Calculated properties

We ran DFT-r2SCAN on the (001) surface of Hf2Si (space group Fddd) and found that its E_surf is 2.58 J/m2.

When the lead nickel oxide PbNiO3 (space group R-3) is calculated with r²SCAN+U, the volume is 12.0 Å³/atom.

We ran DFT-r2SCAN on Ir5Bi (space group P-1) and found that its crystal density is 17.70 g/cm³, its energy relative to competing phases is 46 meV per atom, its atomisation energy per atom is 6.29 eV atom⁻¹ and its density of states at the Fermi energy is 0.79 per eV per atom.

When the zirconium boride ZrB3 (space group P-62m) is calculated with DFT-r2SCAN, the E_f is -0.51 eV atom⁻¹.

When MgNb3Mn3Be5 (space group P3m1) (double counting: fixed, bands: r2scan, kelvin: 600) is calculated with r²SCAN+DMFT at 600 K with a fixed double counting, paramagnetic, the calculated paramagnetic-phase band gap from dynamical mean-field theory is 0.0 eV, the DMFT mass renormalization is 1.20, the DMFT Sommerfeld coefficient C_el/T per formula unit is 16.8 mJ/(mol K²), the max. long-lived local moment m_z (DMFT, PM phase) is 0.20 μ_B and the largest single-axis instantaneous local moment from dynamical mean-field theory is 1.93 μ_B.

When Mn8AsSe7 (space group P-6m2) is calculated with DFT-PBEsol, the E_f is -0.29 eV atom⁻¹.

When the iron indium rhodium oxide Fe6InRh5O18 (space group P3) is calculated with r²SCAN+U, the compression modulus is 222 GPa.

When Mg3O2Se (space group Imm2) is calculated with r²SCAN+rVV10, the crystal density is 3.45 g/cm³, the energy relative to competing phases is 82 meV per atom and the atomisation energy per atom is 4.73 eV atom⁻¹.

When Ba2MoSnAs4 (space group P21/c) is calculated with DFT-r2SCAN, the net magnetization is 0.00 μ_B/atom.

When the manganese molybdenum germanide Mn2MoGe (space group Fm-3m) is calculated with DFT-PBEsol, the E_f is -0.08 eV atom⁻¹.

We ran DFT-r2SCAN on Ru2TeO6 (space group P4_2/mnm) and found that its maximum local moment m_max is 0.61 μ_B, its magnetisation μ_0M is 0.00 T, its absolute value of the spin polarization at E_F is 0.00 % and its energy of the lowest non-ferromagnetic order relative to the ferromagnetic state is -33.3 meV per magnetic atom.

We ran DFT-r2SCAN on the zirconium carbide Zr4C3 (space group R-3m) and found that its E_f is -0.89 eV atom⁻¹.

We ran DFT-r2SCAN on the magnesium nickel oxide MgNi3O6 (space group Cmmm) and found that its crystal density is 5.40 g/cm³, its energy relative to competing phases is 42 meV per atom and its atomisation energy per atom is 4.63 eV atom⁻¹.

When Co3WN5 (space group P3m1) is calculated with DFT-r2SCAN, the E_f is -0.03 eV atom⁻¹.

When Zn2S3 (space group Pmn21) is calculated with r²SCAN+rVV10, the E_f is -0.74 eV atom⁻¹.

When (BF3)(PF3) (space group P2_12_12_1) is calculated with r²SCAN+rVV10, the net magnetization is 0.00 μ_B/atom.

We ran r²SCAN+rVV10 on La2S5 (space group P42/mnm) and found that its volume is 26.5 Å³/atom.

We ran r²SCAN+U on V2NF3 (space group P4/mmm) and found that its calculated bandgap is 0.83 eV.

We ran r²SCAN+rVV10 on Zn3AlSb3 (space group P-6m2) and found that its E_f is 0.13 eV atom⁻¹.

We ran r²SCAN+rVV10 on Sb4Se5S (space group Pmn2_1) and found that its calculated direct gap E_g^dir is 1.19 eV.

When the zinc tungsten oxide Zn3WO6 (space group Pa-3) is calculated with DFT-r2SCAN, the volume is 12.1 Å³/atom.

Experiment gives AlPO4 (P3221) an electronic permittivity of 2.35 (along c, optical value quoted from Weber's handbook). When low-cristobalite AlPO4 is calculated with DFT-r2SCAN, the r2SCAN-calculated ε_inf is 2.15.

When the yttrium gold ruthenium oxide YAuRu2O6 (space group P-3) is calculated with DFT-r2SCAN (remark: the magnetic order is undecided), the net magnetization is 0.00 μ_B/atom.

We ran DFT-r2SCAN on the magnesium aluminum selenide MgAl2Se4 (space group Pnma) and found that its volume is 22.6 Å³/atom.

When YZrIrO6 (space group P21/c) is calculated with DFT-r2SCAN, the E_f is -2.60 eV atom⁻¹.

We ran DFT-r2SCAN on the niobium chromium carbide NbCr2C2 (space group P-3m1) and found that its pressure derivative of the highest zone-centre vibrational frequency is 4.04 cm⁻¹ per GPa, its Grüneisen constant of the highest-wavenumber vibration at the Brillouin zone centre is 1.04, its pressure derivative of the highest Raman-active phonon frequency is 4.04 cm⁻¹ per GPa, its minimum Grüneisen parameter of zone-center modes above 50 cm⁻¹ is 0.07 and its bulk modulus K under hydrostatic loading is 168 GPa.

We ran DFT-r2SCAN on the strontium vanadium antimonide Sr5VSb4 (space group C2) and found that its volume is 33.6 Å³/atom.

When the lutetium copper nickel oxide Lu2CuNiO5 (space group Pmc2_1) is calculated with r²SCAN+U, the volume is 12.7 Å³/atom.

When MgB2N2 (space group R-3m) is calculated with DFT-r2SCAN, the E_f is -0.69 eV atom⁻¹.

We ran DFT-HSE06 on K8MgSc6GeS16 (space group P2/m) and found that its net magnetization is 0.00 μ_B/atom.

We ran DFT-r2SCAN on YMnScS4 (space group Imma) and found that its E_f is -1.95 eV atom⁻¹.

We ran DFT-r2SCAN on TcAu2Tl5 (space group C2/m) and found that its volume is 25.1 Å³/atom.